- CoRu (space group R-3m), with the lattice vectors of CoFe: PBEsol net magnetization 0.00 μ_B/atom
- CuHf (space group Pm-3m): RPBE (remark: doubtful) net magnetization 0.00 μ_B/atom
- La2NiSiO6 (space group P-1): PBE net magnetization 0.20 μ_B/atom
- Pb2FeBiO6 (space group Fm-3m), P = 5 GPa: PBEsol (remark: not the ground state; doubtful: the k-mesh, or the interpolation on it, may be too coarse) net magnetization 0.29 μ_B/atom
- rhombohedral LaFeO3 (space group R-3c): revPBE net magnetization 0.00 μ_B/atom [observed: LaFeO3 (orthorhombic perovskite, Pnma): saturation moment per atom 0.0088 μB (single crystal, in a saturating field, weak ferromagnetic moment of canted antiferromagnet)]
- L12-ordered NiPt3, (110) biaxial strain, ε_∥ = -3.6%, ε_⊥ = 0: PBE+rVV10L net magnetization 0.00 μ_B/atom
- MnCoC2O6 (space group R-3): AM05 net magnetization 0.20 μ_B/atom
- L21 MnFe2Si: PBE net magnetization 0.75 μ_B/atom [observed: saturation moment per atom 0.4625 μB (2 K, spontaneous magnetization)]
- Fe3Ni3C2 (space group C2), -1.5% uniaxial strain along [001]: PBEsol net magnetization 0.78 μ_B/atom
- MnFe2Ni3 (space group P4/mmm): PBEsol net magnetization 1.29 μ_B/atom
- ReNiBi (space group F-43m): PBEsol net magnetization 0.92 μ_B/atom
- Ti5Cr2N7 (space group C2/m), ordering with C2/m symmetry, 33% of pairs unlike: revPBE net magnetization 0.28 μ_B/atom
- K2Mn5Sn3 (space group I4/mmm): PBE net magnetization 1.17 μ_B/atom
- BiFeO3 (space group Pm-3m): HSE06 net magnetization 1.00 μ_B/atom [observed: BiFeO3 (perovskite): saturation moment per atom 0.01 μB (in a saturating field, 5 K, weak ferromagnetism of canted antiferromagnet, epitaxial film, SQUID magnetometry)]
- SrCo2O3 (space group Cmmm), under biaxial strain of -0.8% in the (010) plane: PBE net magnetization 0.54 μ_B/atom
- Re4Se5Te3 (space group P3m1): LDA net magnetization 0.00 μ_B/atom
- GdAgSi2 (space group C2/m): PBE+U net magnetization 0.01 μ_B/atom
- DyFeNi4 (space group P-6m2): LAK net magnetization 1.55 μ_B/atom [observed: DyFeNi4 (P6/mmm): saturation moment per atom 0.773 μB]
- rock-salt ErSb, (111) biaxial strain, ε_∥ = +2%, ε_⊥ = 0: RPBE net magnetization 1.39 μ_B/atom
- Fe2CoPd (space group Cmmm): PBE net magnetization 1.86 μ_B/atom
- Cs2Cr4O7 (space group Cm): r2SCAN net magnetization 0.92 μ_B/atom
- Sr2FeCuO6 (space group Fm-3m), +2.4% [111] uniaxial strain: revPBE net magnetization 0.34 μ_B/atom
- L10 NiAu, ferromagnetic (001) sheets with alternating magnetization: PBEsol net magnetization 0.11 μ_B/atom
- MnFePtCo5 (space group Pmmm), -2.4% uniaxial strain along [001]: PBEsol (remark: doubtful) net magnetization 1.45 μ_B/atom